Within PET-OMat-S (machine-learned potential), rhombohedral Mn₂CrGaO₆ (R3, #146) is found to have a C44 of 72.62 GPa, a Poisson's ratio (Voigt–Reuss–Hill average) of 0.301, a speed of sound (longitudinal, polycrystalline) of 7.246 km/s, a transverse elastic wave velocity in the polycrystal of 3.868 km/s and a Debye characteristic temperature from elastic data of 587.5 K.
Within SG4, cubic BaPtZn₃ (Pm3̄m, #221) is found to have a DOS near E_F (about ±0.2 eV) of 0.494 states/eV per atom, a G_VRH of 25.97 GPa, a polycrystalline Young's modulus (Hill) of 69.48 GPa, a C11 of 187.5 GPa, a C12 of 13.27 GPa and a C44 of 7.87 GPa.
monoclinic ordered Hf₀.₂₅Zr₀.₂₅Ti₀.₅Si₂ (Pm, #6) (+0.8% equibiaxial strain in (100)) was studied in DFT-r2SCAN, where its volume per atom equals 15.6 Å3/atom.
orthorhombic plutonium (Pu) (Fddd, #70) was studied in revTPSS, where its DOS near E_F (about ±0.2 eV) equals 2.068 states/eV per atom and its Fermi-surface average of v_F equals 2.477 10⁵ m/s.
Within DFT-r2SCAN, tetragonal Sr₂Pt₄AgSb₃ (P4̄m2, #115) is found to have a cell parameter a of 4.659 Å, a c-axis length of 10.49 Å, a ρ of 10.42 g/cm3, a mean NN distance of 2.804 Å, a shortest Pt–X distance (X in the first shell) of 2.577 Å and a longest Pt–neighbour distance in the first coordination sphere of 2.690 Å.
Within SevenNet-l3i5 (machine-learned potential), orthorhombic Ir₃AgCu₄ (Pmm2, #25) is found to have a volume per atom of 13.9 Å3/atom.
monoclinic C₁₈H₁₀I₂N₂O₄ (P2₁/c, #14) was studied in HSE06+D3(BJ), where its volume per atom equals 11.2 Å3/atom. Measurements on it find a volume of 12.44 Å³/atom (293 K, diffraction).
triclinic PdS₆Br₂ (P1̄, #2) was studied in r2SCAN+rVV10, where its volume per atom equals 23.6 Å3/atom.
Within MACE-MPA-0 (machine-learned potential), tetragonal SrAu₂Al₂ (P4/nmm, #129) is found to have a G_VRH of 27.00 GPa, a polycrystalline Young's modulus (Hill) of 71.57 GPa, a C11 of 115.7 GPa, a C12 of 30.52 GPa, a C13 of 57.03 GPa and a C33 of 95.04 GPa.
Within r2SCAN+rVV10, monoclinic WPt₂Se₄Te₂ (Cm, #8) (remark: doubtful: it includes the strain energy of another functional's geometry) is found to have a formation energy of -0.26 eV per atom.
Within DFT-r2SCAN, rhombohedral In₅Al₂N₃Sb₄ (R3m, #160) is found to have a ρ of 5.628 g/cm3, a mean NN distance of 2.398 Å, a cell parameter a of 4.065 Å, a c-axis length of 71.58 Å and an average Sb-site bond length (4 nearest neighbors) of 2.676 Å.
Ba2IrAl (R3m) was studied in DFT-HSE06, where its Debye characteristic temperature from elastic data equals 96.10 K.
CsTlIn2Cl4 (P2/m) was studied in LDA (VWN) (remark: doubtful), where its electron effective mass equals 0.42 m0.
Within DFT-r2SCAN, monoclinic Pd₇Al₃ (C2/m, #12) (-1.6% equibiaxial strain in (010)) is found to have a DOS near E_F (about ±0.2 eV) of 0.290 states/eV per atom, an energy relative to the unstrained structure of 5.150 meV/atom and a direction-averaged in-plane stress σ_ip (positive for tension) of -3.657 GPa.
orthorhombic Hf₂Nb₃MoN₆ (Amm2, #38) (-3% equibiaxial strain in (001)) was studied in DFT-r2SCAN, where its longest Hf–neighbour distance in the first coordination sphere equals 2.283 Å and its strain perpendicular to the (001) plane equals 2.062 %.
Within PET-MAD-S 1.6 (machine-learned potential), rutile tin dioxide (+1.6% [110] uniaxial strain, lateral dimensions fixed) is found to have an energy relative to the unstrained structure of 3.730 meV/atom and an applied uniaxial stress (σ > 0 for tension) of 6.056 GPa.